Crystal & Space group & Case & Theory & Remark & Result & lab value \\
\hline
TiSi2C2Sn & P3m1 & at 8 GPa & vdW-DF & doubtful & near-E$_F$ spin polarization 14.64 % & - \\
Co$_3$Fe & P4/mmm, No. 123 & +1% (100) biaxial strain & PBE & - & net magnetic moment μ 1.90 μB per atom & - \\
magnesium germanium nitride & R3m, No. 160 & under 10 GPa & PBEsol & doubtful & shortest bond length from Ge to its first coordination sphere 1.757 Å; longest Ge bond length in the first coordination shell 1.757 Å & - \\
SnZnO2 & P4mm & - & mBJ & - & average electron effective mass 0.57 mₑ & - \\
21R-silicon carbide & R3m, No. 160 & - & Tersoff (force field) & - & atomic volume 10.1 A^3/atom & SiC (P3m1): volume = 10.35 Å³/atom (diffraction) \\
corundum-type Ti2O3 & R-3c & - & PBE & - & atomic volume 10.5 A^3/atom & volume = 10.44 Å³/atom (diffraction) \\
chromium niobate & Cmcm, No. 63 & in the CrVO$_4$ lattice & r2SCAN & - & computed VBM–CBM gap 1.80 eV & unstrained CrNbO4 (alloy, P42/mnm): band gap = 2.39 eV (UV-vis diffuse reflectance) \\
CuPt-ordered In$_{0.5}$Ga$_{0.5}$Sb & - & - & r2SCAN & - & heat of formation -0.21 eV per atom & - \\
EuNi$_2$PbSn$_3$ & Pnma, No. 62 & - & PBE+U & - & net magnetic moment μ 1.01 μB per atom & - \\
IrSi$_4$Ti$_3$ & Pm, No. 6 & -0.8% (001) biaxial strain & r2SCAN & - & lattice parameter a 4.876 Å; unit cell dimension b 3.730 Å; c-axis length 6.284 Å; density 6.514 g/cc; average nearest-neighbour interatomic distance 2.461 Å; shortest bond length from Ir to its first coordination sphere 2.464 Å & - \\
ordered Ta$_{0.25}$Nb$_{0.75}$Bi & Pmm2, No. 25 & under 1.5 GPa & WC & - & computed VBM–CBM gap 0.00 eV & - \\
SnTe$_4$V & P2/m, No. 10 & - & r2SCAN & not the ground state; doubtful: it includes the strain energy of another functional's geometry & heat of formation -0.25 eV per atom & - \\
GaNO4 & P3121 & - & MACE-MPA-0 (machine-learned potential) & - & Hill-averaged shear modulus G$_H$ 35.81 GPa; Young's modulus (Voigt–Reuss–Hill average) 91.96 GPa; stiffness matrix element C11 98.91 GPa; stiffness matrix element C12 47.32 GPa; stiffness matrix element C13 46.26 GPa; stiffness matrix element C33 181.4 GPa & - \\
Bi$_2$Ca$_2$Te$_5$ & P-3m1, No. 164 & - & rVV10 & - & D(E) averaged from about 0.2 eV below to about 0.2 eV above E$_F$ 0.721 states/eV per atom & - \\
ordered MoS$_{0.25}$Se$_{0.25}$Te$_{1.5}$ & Pm, No. 6 & +1% strain along [010], no Poisson relaxation & r2SCAN+D3(BJ) & doubtful: the k-points may have missed a band edge, or a crossing of bands & average electron effective mass 0.75 mₑ & - \\
Cl$_6$Cs$_2$CuSc & P-3m1, No. 164 & -1% (11-20) biaxial strain & PBEsol & - & lattice parameter a 7.176 Å; c-axis length 5.887 Å; density 3.681 g/cc; average nearest-neighbour interatomic distance 2.698 Å; shortest bond length from Sc to its first coordination sphere 2.472 Å; longest Sc bond length in the first coordination shell 2.476 Å & - \\